{"compound": "Ga2AlBP4", "space_group": "Cm", "method": "DFT (PBEsol)", "volume [Å³/atom]": 17.8}
{"compound": "CdSnS2", "space_group": "R3m", "system": "+1.5% uniaxial strain along [1-100]", "method": "PET-OMAD-S+D3(BJ) (machine-learned potential)", "energy relative to the unstrained cell [meV/atom]": 0.375, "uniaxial stress, positive in tension [GPa]": 0.383}
{"compound": "Cs2CdPbBr6", "space_group": "Fm-3m", "system": "+2% biaxial strain in the (001) plane", "method": "DFT (PBE)", "mean electron effective mass [m_e]": 0.27}
{"compound": "SnSi2O6", "space_group": "C2", "method": "rigid-ion Morse (force field)", "volume [Å³/atom]": 14.8}
{"compound": "Mo2CoS4", "space_group": "C2/m", "system": "+0.5% biaxial strain parallel to (001)", "method": "DFT (PBEsol)", "lattice constant a [Å]": 12.22, "lattice constant b [Å]": 3.175, "lattice constant c [Å]": 5.831, "density [g/cm³]": 6.137, "mean distance to the nearest neighbour [Å]": 2.302, "shortest distance from S to its first shell of neighbours [Å]": 2.264, "experiment": "Mo2CoS4 (C2/m): a = 13.091, b = 3.277, c = 5.897 Å (diffraction, on the paper's own axes)"}
{"compound": "Pb2TiSnO6", "space_group": "P4/mmm", "method": "SevenNet-l3i5 (machine-learned potential)", "elastic constant C44 [GPa]": 72.41}
{"compound": "B1 CdTe", "system": "uniaxial strain ∥ [110]: -0.75%", "method": "revTPSS", "calculated band gap [eV]": 0.00, "experiment": "unstrained CdTe (zincblende, F-43m): band gap = 1.49 eV (298 K, direct)"}
{"compound": "Hf2SiN4", "space_group": "I-42d", "system": "+1.2% biaxial strain in the (001) plane", "method": "DFT (PBE)", "strain normal to the (001) plane [%]": -0.831}
{"compound": "Ti3Fe6Sn2C", "space_group": "P-3m1", "method": "r2SCAN meta-GGA", "calculated band gap [eV]": 0.00}
{"compound": "WZ AlAs", "method": "GFN1-xTB (tight binding)", "volume [Å³/atom]": 21.7, "experiment": "AlAs (F-43m): volume = 22.67 Å³/atom (diffraction)"}
{"compound": "Mg2AsI", "space_group": "P3m1", "method": "PET-OMat-S (machine-learned potential)", "bulk modulus [GPa]": 38}
{"compound": "Ga5InN6", "space_group": "R3", "method": "GFN1-xTB (tight binding)", "lowest optical phonon at the zone centre (negative if imaginary) [cm⁻¹]": 86.91}
{"compound": "In3P2As", "space_group": "C2221", "method": "GFN1-xTB (tight binding)", "volume [Å³/atom]": 27.0}
{"compound": "Heusler MgNi2In", "space_group": "Fm-3m", "system": "+0.75% biaxial strain in the (001) plane", "method": "AM05", "density of states at the Fermi level [states/eV per atom]": 0.572, "mean Fermi velocity [10⁵ m/s]": 6.063, "energy relative to the unstrained cell [meV/atom]": 0.356, "mean in-plane stress, positive in tension [GPa]": 0.606}
{"compound": "Tm2Ni17B3", "space_group": "R-3m", "method": "DFT (PBE)", "formation energy [eV/atom]": -0.19}
{"compound": "c-ZrO2", "method": "TPSS", "mean electron effective mass [m_e]": 0.81}
{"compound": "AgGaSSe", "space_group": "R3m", "method": "DFT-LDA", "formation energy [eV/atom]": -0.05}
{"compound": "SnPt2S6", "space_group": "P-31m", "system": "+2% biaxial strain parallel to (0001)", "method": "PBE+D3(BJ)", "mean electron effective mass [m_e]": 0.67}
{"compound": "WMoRu6", "space_group": "P-6m2", "system": "-4.5% (11-20) biaxial strain, out-of-plane dimension fixed", "method": "DFT (PBE)", "density of states within about 0.2 eV of the Fermi level [states/eV per atom]": 0.915, "energy relative to the unstrained cell [meV/atom]": 150.3, "mean in-plane stress, positive in tension [GPa]": -41.76}
{"compound": "GaP", "space_group": "R-3m", "method": "PBE+D3", "remark": "doubtful: it includes the strain energy of another functional's geometry", "energy relative to the zinc blende structure [meV/atom]": 121.5}
{"compound": "Sr2MgPb2O7", "space_group": "P-421m", "method": "r2SCAN meta-GGA", "density [g/cm³]": 5.774, "mean distance to the nearest neighbour [Å]": 2.085, "lattice constant a [Å]": 8.500, "lattice constant c [Å]": 5.779, "mean distance from the Pb site to its 4 nearest neighbours [Å]": 2.070}
{"compound": "cubic SrTiO3", "system": "uniaxial strain ∥ [110]: +1.2%", "method": "DFT (PBEsol)", "lowest optical phonon at the zone centre (negative if imaginary) [cm⁻¹]": -109.8, "mean electronic relative permittivity": 6.372, "long-wavelength refractive index (mean over directions)": 2.524, "experiment": "unstrained SrTiO3 (Pm-3m): electronic permittivity = 5.8 (powder, infrared reflectivity fit); unstrained SrTiO3 (cubic perovskite, Pm-3m): refractive index = 2.38 (single crystal, n0)"}
{"compound": "SnSi2Ge3", "space_group": "I-4m2", "system": "+1.5% biaxial strain parallel to (001)", "method": "DFT (PBEsol)", "volume [Å³/atom]": 23.9}
{"compound": "RhNiCu", "space_group": "I4mm", "system": "+1% biaxial strain in the (001) plane", "method": "DFT (PBE)", "remark": "doubtful", "mean in-plane stress, positive in tension [GPa]": 1.396}
{"compound": "WHfO4", "space_group": "P21/c", "method": "PET-MAD-S 1.6 (machine-learned potential)", "remark": "without LO-TO splitting", "highest zone-center phonon frequency [cm-1]": 704}
{"compound": "Sc2InGaS6", "space_group": "Cm", "method": "SevenNet-l3i5 (machine-learned potential)", "bulk modulus [GPa]": 39}
{"compound": "Li3PS2Se2", "space_group": "P-42m", "system": "ordered Cmm2 structure with 57% unlike-atom pairs", "method": "PET-OMAD-S (machine-learned potential)", "remark": "doubtful: the cells may differ in a second way, such as a distortion that only some of them made, so their differences needn't come from the stated change", "volume [Å³/atom]": 20.7}
{"compound": "Cu6S5Te", "space_group": "P3m1", "method": "PET-OMat-S (machine-learned potential)", "formation energy [eV/atom]": -0.15}
{"compound": "HgHfCO", "space_group": "P3m1", "method": "optB88-vdW", "remark": "doubtful: the gap is so narrow that the bands may be inverted", "hole mass (harmonic mean over directions) [m_e]": 1.266}
{"compound": "GaAlP2", "space_group": "P-4m2", "system": "+1.5% uniaxial strain along [100], other dimensions held", "method": "GFN1-xTB (tight binding)", "energy relative to the unstrained cell [meV/atom]": 1.896, "uniaxial stress, positive in tension [GPa]": 1.830}
{"compound": "2H-AgInO2", "space_group": "P63/mmc", "system": "-2% biaxial strain parallel to (0001)", "method": "DFT-LDA", "remark": "doubtful: the differences between the cells may be largely numerical noise or rounding", "mean electron effective mass [m_e]": 0.29}
{"compound": "Pb4S2SeTe", "space_group": "P3m1", "method": "PET-OMat-S (machine-learned potential)", "formation energy [eV/atom]": -0.41}